formula  space group  system  functional  remark  highest phonon wavenumber at q = 0 (without LO–TO splitting) [1/cm]  experimental value
ZrRhAg2  No. 139  -  DFT-PBEsol  without LO-TO splitting  204  -
In6P5As  No. 115  -  GFN1-xTB (tight binding)  without LO-TO splitting  354  -
CaAg4P2  No. 65  +1.6% biaxial strain in the (001) plane, other dimensions held  DFT-PBEsol  without LO-TO splitting  367  -
zinc-blende CdTe  F-43m  +0.8% uniaxial strain along [110]  PBEsol+D3  without LO-TO splitting  158  unstrained CdTe (F-43m): highest zone-centre phonon 141 cm⁻¹ (Raman scattering)
CoPdCu2N  No. 123  -  DFT-r2SCAN  without LO-TO splitting  682  -
ordered Mg0.6Zn0.4Te  No. 119  -  r2SCAN+D3(BJ)  without LO-TO splitting  304  -
SrCuGa  P63/mmc  -  PET-OMAD-S (machine-learned potential)  without LO-TO splitting  191  -
LaYTa2O8  P2  +2.4% biaxial strain in the (001) plane, other dimensions held  DFT-PBEsol  without LO-TO splitting  762  -
BaPtSi3  No. 107  -  MACE-MPA-0 (machine-learned potential)  without LO-TO splitting  329  -
Ni3PdCd8  No. 221  -  MACE-MPA-0 (machine-learned potential)  without LO-TO splitting  156  -
OsPdP  F-43m  on the lattice of OsPdAs  DFT-PBEsol  without LO-TO splitting  268  -
Ba4AsSe2Cl  P2/m  -  DFT-PBEsol  without LO-TO splitting  144  -
Ba5Sb2OTe  No. 123  -  DFT-HSE06  without LO-TO splitting  221  -
RuGa2  No. 70  -2% biaxial strain in the (100) plane  DFT-PBEsol  without LO-TO splitting  314  -
ScPt2Zn  I4/mmm  -  DFT (LDA)  without LO-TO splitting  282  -
PdSi2  No. 58  -  DFT-PBEsol  without LO-TO splitting  435  -
ordered In0.25Ga0.75P0.25Sb0.5As0.25  No. 25  -  DFT-r2SCAN  without LO-TO splitting  310  -
SrTiSb  I4/mmm  +1% biaxial strain in the (110) plane  DFT-PBEsol  without LO-TO splitting  222  -
CdIn2S4  No. 87  -  DFT-PBEsol  without LO-TO splitting  338  CdIn2S4 (spinel, Fd-3m): highest zone-centre phonon 366 cm⁻¹ (300 K, A1g, Raman)
ordered ZnS0.8Te0.2  No. 160  at 4.5 GPa  DFT-PBEsol  without LO-TO splitting  363  -
Sn2S3Te  P3m1  on the lattice of Zr2S3Te  rVV10  without LO-TO splitting  313  -
HgZn2In2O6  No. 160  -  DFT-PBEsol  without LO-TO splitting  655  -
CaLaCu  Cmcm  -  DFT-PBEsol  without LO-TO splitting  158  -
HfZrNbTe6  P3m1  +0.8% biaxial strain in the (0001) plane  r2SCAN+rVV10  without LO-TO splitting  234  -
ScZr4  I4/m  -  PET-OMat-S (machine-learned potential)  without LO-TO splitting  186  -
Sr2PdCu  No. 160  -2% biaxial strain in the (11-20) plane  DFT-PBEsol  without LO-TO splitting  207  -
TiZn2Si  No. 123  +1% biaxial strain in the (001) plane  MACE-MPA-0 (machine-learned potential)  without LO-TO splitting  283  -
TiRhSi  Pnma  -  DFT-r2SCAN  without LO-TO splitting  417  -
ZnScSe2  R-3m  -  PET-OMat-S (machine-learned potential)  without LO-TO splitting  281  -
CuInSiS4  I-4  +1% biaxial strain in the (001) plane  DFT-PBEsol  without LO-TO splitting  517  -
Gd2O2S  No. 164  on the lattice of Er2O2S  SevenNet-0 (machine-learned potential)  without LO-TO splitting  436  -
SrPbC4N4S4  C2  on the lattice of BaPbC4N4S4  DFT-r2SCAN  without LO-TO splitting  2076  -